Calculated properties

WMg (Cmmm), +1.5% (001) biaxial strain by LDA -> cell volume per atom 16.7 Å3/atom [experimental value: unstrained WMg (P2/c): volume = 32.58 Å³/atom (diffraction)]
α-cristobalite-like carbon dioxide by PBEsol+D3 -> cell volume per atom 7.4 Å3/atom [experimental value: CO2 (Pa-3): volume = 14.82 Å³/atom (150 K, diffraction)]
Co6WTa (P-6m2), +0.75% (0001) biaxial strain by EAM (force field) -> cell volume per atom 12.3 Å3/atom
AlGaAs2 (P3m1) by PBEsol -> cell volume per atom 23.4 Å3/atom
2H-WSe2 (P63/mmc) by GFN1-xTB (tight binding) -> cell volume per atom 18.9 Å3/atom [experimental value: volume = 20.26 Å³/atom (diffraction)]
PbCuLa (P63/mmc) by PBEsol -> cell volume per atom 24.8 Å3/atom
BaCaTi2O6 (P4/mmm), +1.5% uniaxial strain along [100] by MACE-MPA-0 (machine-learned potential) -> cell volume per atom 12.5 Å3/atom
NiPS3 (nickel hexathiohypodiphosphate) (C2/m), -0.5% (001) biaxial strain by rev-vdW-DF2 -> cell volume per atom 18.0 Å3/atom
HgNa2O2 (I4/mmm) by PBE -> cell volume per atom 16.2 Å3/atom [experimental value: volume = 15.58 Å³/atom (diffraction)]
BiAlPb2O6 (Fm-3m) by PBEsol -> cell volume per atom 12.7 Å3/atom
Al3As2Sb (P3m1) by r2SCAN -> cell volume per atom 25.0 Å3/atom
FeCo2Ni4Au (Pmm2), -1% biaxial strain in the (100) plane by PBEsol -> cell volume per atom 11.2 Å3/atom
rocksalt lead monotelluride (Fm-3m) by PBE -> cell volume per atom 35.4 Å3/atom [experimental value: volume = 33.90 Å³/atom (diffraction)]
Ga2In6Te7S (Amm2), P = 1 GPa by LDA -> cell volume per atom 27.0 Å3/atom
LiNbO3-type FeTiO3 by PBEsol -> cell volume per atom 10.1 Å3/atom [experimental value: FeTiO3 (R-3): volume = 10.53 Å³/atom (diffraction)]
rocksalt sodium fluoride (Fm-3m), P = 3 GPa by r2SCAN -> cell volume per atom 11.4 Å3/atom [experimental value: NaF (Fm-3m) at ambient pressure: volume = 12.44 Å³/atom (303 K, diffraction)]